Simulation summary

* trigonal ZrP2O6H2 (P-3m1, #164): HSE06+D3 (remark: doubtful: two programs disagree under rev-vdW-DF2) c-axis length 5.517 angstrom [experiment: a = 5.418, c = 5.579 Å (diffraction)]
* rhombohedral InGaAs2 (R-3m, #166), (11-20) plane strained biaxially by +1.5%, remaining dimensions unchanged: r²SCAN nearest-neighbor distance averaged over all atoms 2.728 angstrom, min. As–1NN distance 2.685 angstrom, first-shell As bond distance (max.) 2.870 angstrom
* monoclinic Li4Ba2SrCaP4 (C2/m, #12), -0.75% axial strain in the [100] direction: GGA-PBEsol volume per atom 22.3 Å³/atom
* BaIrGeO6 (P312), +2% biaxial strain in the (0001) plane, other dimensions held: N12 density of states within about 0.2 eV of the Fermi energy 0.439 states/eV per atom, spin polarization around the Fermi energy 44.46 %, highest spin magnetic moment among all atomic sites 1.235 μ_B, strain energy per atom 9.779 meV/atom, average in-plane stress (tensile positive) 5.771 GPa
* y-yttrium pyrosilicate, +2% (001) biaxial strain: HSE calculated minimum vertical band gap 7.027 eV
* tetragonal Nb6ON5 (I4/mmm, #139): SevenNet-0 (machine-learned potential) volume per atom 12.8 Å³/atom
* TiCu3Al (Cmcm): MACE-MPA-0 (machine-learned potential) lowest zone-centre optic mode frequency (negative when imaginary) 46.40 cm⁻¹
* HfS2, sheet: rev-vdW-DF2 mean in-plane stiffness (2D Young's modulus) 82.90 N/m
* monoclinic ReSnTeS2Se (Cm, #8), +3% (010) biaxial strain: HISS density of states within about 0.4 eV of the Fermi energy 0.261 states/eV per atom
* monoclinic C8H10P2 (P21/c, #14), pressure: 4 GPa: r2SCAN+D3(BJ)-ATM (remark: doubtful) mh* (harmonic average over directions) 2.275 m_0
* tetragonal Ba2RuPbS6 (P4/mmm, #123): MACE-MPA-0 (machine-learned potential) lowest zone-centre optic mode frequency (negative when imaginary) -237.1 cm⁻¹
* rhombohedral CuInSn6 (R-3, #148), -3.6% axial strain in the [1-100] direction: BEEF-vdW (remark: doubtful) density of states within about 0.2 eV of the Fermi energy 0.411 states/eV per atom
* scheelite-type lutetium orthovanadate (I41/a, #88), -1.2% (110) biaxial strain: GGA-PBEsol calculated minimum vertical band gap 2.418 eV [experiment: unstrained LuVO4 (I41/amd): band gap 3.76 eV (optical absorption)]
* trigonal Cu6Hf2TaAs6 (P-31m, #162): PET-MAD-S 1.6 (machine-learned potential) formation energy per atom -0.37 eV per atom
* orthorhombic Au3BiO6 (Cmmm, #65): MS-B86bl density of states within about 0.2 eV of the Fermi energy 0.469 states/eV per atom
* tetragonal YHg2Al2 (I4/mmm, #139): r2SCAN+SOC density of states within about 0.2 eV of the Fermi energy 0.220 states/eV per atom
* hexagonal Hf2TeSe (P-6m2, #187): SevenNet-l3i5 (machine-learned potential) lowest zone-centre optic mode frequency (negative when imaginary) 87.70 cm⁻¹
* orthorhombic FeCoSi (Pnma, #62): N12 density of states within about 0.4 eV of the Fermi energy 1.228 states/eV per atom, spin polarization around the Fermi energy -16.90 %, highest spin magnetic moment among all atomic sites 0.646 μ_B
* tetragonal Zr2CoN2 (I4/mmm, #139): MACE-MPA-0 (machine-learned potential) volume per atom 12.2 Å³/atom
* monoclinic Ba2SrTi3O9 (Cm, #8), +4.5% [001]/[100] shear strain: GGA-PBEsol (remark: doubtful) mh* (harmonic average over directions) 1.300 m_0
* rhombohedral CoRh3As4S4 (R3, #146): GGA-PBEsol volume per atom 15.4 Å³/atom
* Rb2ZnH4 (I4/mmm): DD-RSH-CAM calculated minimum vertical band gap 4.308 eV
* Tl2SnCl6 (Fm-3m), +1.5% biaxial strain in the (001) plane: LDA electron effective mass m* 0.35 m_0
* triclinic Al4BiAs2 (P1, #1): PET-OMat-S (machine-learned potential) formation energy per atom -0.02 eV per atom
* monoclinic Ge2S3Se (Cm, #8): rVV10 (remark: without LO-TO splitting) highest-frequency Γ mode without LO–TO splitting 403 cm⁻¹
* trigonal Ni2Cu7Sn3 (P3m1, #156), pressure: 10 GPa: r²SCAN volume per atom 12.9 Å³/atom
* trigonal CdZn5Se4Te2 (P31m, #157), fixed MgZn5Se4Te2 cell: GGA-PBEsol calculated minimum vertical band gap 0.914 eV
* Ta2Si (I4/mcm), +0.8% uniaxial strain along [110]: rev-vdW-DF2 density of states within about 0.2 eV of the Fermi energy 0.556 states/eV per atom
* In2Al3AsP4 (R3m): GGA-PBEsol mh* (harmonic average over directions) 0.254 m_0
* wolframite nickel(II) tungstate: GGA-PBEsol electron effective mass m* 0.84 m_0
* MgAgAs-type TiPtGe: LDA volume per atom 17.0 Å³/atom
* rhombohedral SbAl4PAs4 (R3m, #160): SCAN density of states within about 0.2 eV of the Fermi energy 0.313 states/eV per atom